Calculated properties

[GGA-PBEsol] ZnGaAlS2O2 (space group C2), -1% biaxial strain in the (001) plane: atomic volume = 16 Å3/atom
[r²SCAN+rVV10] monoclinic InBr₃ (space group C2/m): atomic volume = 31 Å3/atom [experiment: volume 30.33 Å³/atom (diffraction)]
[TM] rhombohedral Pd₃Ca₂As (space group R3̄m): atomic volume = 18 Å3/atom
[BLYP] β1-Cu3Al (space group Fm-3m), -0.75% uniaxial strain along [111]: atomic volume = 13 Å3/atom
[r²SCAN-L] cubic Ni₂LiSi (space group Fm3̄m): atomic volume = 10 Å3/atom
[PET-OMAD-S (machine-learned potential)] orthorhombic CdLa₂Si₂ (space group Immm): atomic volume = 24 Å3/atom
[r²SCAN+rVV10] cubic BiIr₄Hf₄Sb₃ (space group P4̄3m): atomic volume = 21 Å3/atom
[HSE] AgF2 (space group P21/c): atomic volume = 16 Å3/atom [experiment: AgF2 (Pbca): volume 13.80 Å³/atom (diffraction)]
[HSE] Hf3Zr3As3P2N (space group Cm): atomic volume = 18 Å3/atom
[r²SCAN] CsIrS2 (space group P-3m1): atomic volume = 23 Å3/atom
[r²SCAN-L] zinc-blende CdTe: atomic volume = 36 Å3/atom [experiment: volume 34.01 Å³/atom (diffraction)]
[PET-MAD-S 1.6 (machine-learned potential)] trigonal ordered In₀.₂₅Al₀.₇₅N (space group P3m1), +3% uniaxial strain parallel to [0001]: atomic volume = 12 Å3/atom
[GGA-PBEsol] tetragonal NaLa₅S₈ (space group I4̄): atomic volume = 23 Å3/atom
[LDA] Fe3SnAl2 (space group P4/mmm): atomic volume = 12 Å3/atom
[GFN1-xTB (tight binding)] trigonal Al₄P₂AsSb (space group P3m1): atomic volume = 22 Å3/atom
[r²SCAN-L] hexagonal Pt₅Pr (space group P6/mmm): atomic volume = 19 Å3/atom [experiment: volume 18.10 Å³/atom (diffraction)]
[PET-MAD-S 1.6 (machine-learned potential)] trigonal Zn₂Ag₂CaBa (space group P3̄m1): atomic volume = 25 Å3/atom
[PET-OMat-S (machine-learned potential)] CdSi (space group Cmcm): atomic volume = 23 Å3/atom
[PET-OMAD-S (machine-learned potential)] tetragonal BeLi₂SiSe₄ (space group I4̄): atomic volume = 21 Å3/atom
[MACE-MPA-0 (machine-learned potential)] tetragonal SnIn (space group P4/mmm), pressure: 1 GPa (remark: doubtful: it relaxed to a cell whose proportions differ from the given one's by over 8%): atomic volume = 27 Å3/atom
[PET-MAD-S 1.6 (machine-learned potential)] Pd7Au (space group C2/m): atomic volume = 15 Å3/atom
[HSE] tetragonal InCu₂Rh (space group P4/mmm), +1.2% uniaxial strain parallel to [001]: atomic volume = 14 Å3/atom
[HSE] Mg3Hf2ZrO9 (space group Cmmm): atomic volume = 14 Å3/atom
[GGA-PBEsol] cubic RhSi₂ (space group Fm3̄m): atomic volume = 15 Å3/atom
[LDA] tetragonal SnGa₄Sb₂Se (space group I4̄2m): atomic volume = 27 Å3/atom
[GGA-PBEsol] rhombohedral ScZnSe₂ (space group R3̄m): atomic volume = 20 Å3/atom
[rSCAN] tetragonal AlZnPdRh (space group P4mm), pressure: 3 GPa: atomic volume = 13 Å3/atom
[HSEsol] Zr3Rh2PdAl3 (space group P-62m): atomic volume = 17 Å3/atom
[GGA-PBEsol] tetragonal GaNaGeSe₄ (space group I4̄): atomic volume = 27 Å3/atom
[r²SCAN] 1T-PdTe₂, -2.25% uniaxial strain parallel to [0001]: atomic volume = 25 Å3/atom [experiment: unstrained PdTe2 (P-3m1): volume 23.90 Å³/atom (113 K, diffraction)]
[r²SCAN] cubic Cu₃Li (space group Pm3̄m): atomic volume = 12 Å3/atom
[r²SCAN] Mg2ZrGeN4 (space group Pmn21): atomic volume = 13 Å3/atom